Computed values

MgTe (space group P42/mnm), at 0.5 GPa
functional: DFT-LDA
volume: 33.4 Å³ per atom
observed: MgTe (P63mc) at ambient pressure: volume = 32.42 Å³/atom (diffraction)

Be2Zr (space group P6/mmm)
functional: HISS
volume: 13.5 Å³ per atom

Nb$_2$YGe$_2$ (space group I4/mmm)
functional: mBEEF
volume: 19.2 Å³ per atom

WMoNb$_4$C$_2$N$_4$ (space group Cm)
functional: PET-MAD-S 1.6 (machine-learned potential)
volume: 10.8 Å³ per atom